Crystal	Symmetry	System	Method	Remark	Result	expt.
W2Co3Cu3	R32	-	SevenNet-0 (machine-learned potential)	-	incompressibility 192 GPa	-
rhombohedral NaLaSe2	No. 166	(10-10) slab, slab thickness = 12.5 Å	MACE-MPA-0 (machine-learned potential)	-	surface formation energy 0.8 J/m^2	-
tetragonal Y5Bi4Se	No. 87	(100) slab, slab thickness = 14.5 Å	vdW-DF-cx	-	density of electronic states g(E) within roughly 0.2 eV on either side of the Fermi level 0.248 states/eV per atom	-
YB2C2	I4/mcm	(101) surface, 12.7 Å film	WC	doubtful: it includes the strain energy of another functional's geometry	surface formation energy 2.0 J/m^2	-
monoclinic Ga2AlBAs4	No. 8	(010) slab, slab thickness = 7.7 Å	PET-OMat-S (machine-learned potential)	-	surface formation energy 0.5 J/m^2	-
tetragonal Sr2RuGaN	No. 123	neutral N on the Ga site, 30-atom simulation cell, with respect to the elemental phases	MACE-MPA-0 (machine-learned potential)	-	defect formation enthalpy ΔH_f 1.6 eV	-
monoclinic Ba4NiSbO8	No. 10	Ba-site Sr (site 2 of 2), 1/8 substitution	DFT (PBEsol)	doubtful: it relaxed to a cell whose proportions differ from the given one's by over 8%	net magnetic moment of the simulation cell (spin only) 1.784 Bohr magnetons; maximum spin magnetic moment on a single atom 0.715 Bohr magnetons	-
FeCo4Pt	-	(10-10) film, about 10 Å thick, with Mn for the outermost Co	DFT (PBEsol)	-	net magnetic moment μ 2.1 μ_B/atom	-
orthorhombic Sr2Cu3O5	No. 65	Cu-site Ag (site 1 of 2), 1/12 substitution	GAM	doubtful: it includes the strain energy of another functional's geometry	ΔE_sub 0.8 eV	-
Ni2Pd2CuAg	P-1	-	DFT (PBEsol)	-	average volume per atom 13 Å^3/atom	-
orthorhombic Ta3Mo	No. 74	(110) slab, slab thickness = 7.9 Å	PET-OMAD-S (machine-learned potential)	-	surface formation energy 2.9 J/m^2	-
monoclinic NbTi2Te5Se	No. 8	-	SevenNet-0 (machine-learned potential)	doubtful: it includes the strain energy of another functional's geometry	NbTi2Te6–NbTi2Se6 mixing energy (C2/m endmembers as reference) -10.49 meV atom⁻¹	-
trigonal Cs2LaAgI6	No. 164	(10-10) slab, slab thickness = 7.2 Å	HSE06 hybrid DFT	-	VBM depth below vacuum 5.7 eV	-
BeCN2	I-4m2	-	PET-OMat-S (machine-learned potential)	-	average volume per atom 10 Å^3/atom	-
CsNa2F3	Immm	-	SOGGA	doubtful: it includes the strain energy of another functional's geometry	ΔE_f -2.6 eV per atom	-
tetragonal SrRuP	No. 129	neutral P vacancy defect, 24-atom simulation cell, with respect to the elemental phases	vdW-DF3-opt2	doubtful: it includes the strain energy of another functional's geometry	defect formation enthalpy ΔH_f 4.8 eV	-
hexagonal MoNiAs	No. 189	(10-10) slab, slab thickness = 10.3 Å	r2SCAN meta-GGA	-	average distance from each atom to its closest neighbor 2.348 Å; film thickness (nucleus to nucleus) 9.327 Å; shortest interatomic distance d_min 2.249 Å	-
HfZr4Ag	P4/mmm	neutral C interstitial, 24-atom cell, from the pure elements	optB88-vdW	doubtful: it includes the strain energy of another functional's geometry	defect formation enthalpy ΔH_f -1.8 eV	-
monoclinic Hf2ZrO	No. 5	-	MACE-MPA-0 (machine-learned potential)	-	average volume per atom 18 Å^3/atom	-
hexagonal BaAlGe	No. 194	neutral interstitial Ba, 48-atom simulation cell, with respect to the elemental phases	r2SCAN meta-GGA	doubtful	defect formation enthalpy ΔH_f 2.0 eV	-
Hf2InAl	P4/mmm	-	HSE06 hybrid DFT	-	theoretical VBM–CBM gap 0.0 eV	-
Cr2PdTe6	-	neutral Cr vacancy defect in a sheet, 36 atoms/cell	r2SCAN meta-GGA	-	separation of the outermost nuclei along the surface normal 3.753 Å; mean outward relaxation of the nearest neighbours around the defect -0.048 Å; largest displacement of a host atom 0.761 Å	-
orthorhombic CdP2	-	P-site Co (site 2 of 2), 1/16 substitution	r2SCAN0	-	theoretical max. energy gap near E_F 2.219 eV; theoretical highest occupied to lowest unoccupied eigenvalue gap 2.219 eV	undoped CdP2 (P43212): band gap 2.02 eV (single crystal, 293 K)
rhombohedral W6Ag	No. 148	(10-10) slab, slab thickness = 6.9 Å	optB88-vdW	doubtful: it includes the strain energy of another functional's geometry	surface formation energy 2.7 J/m^2	-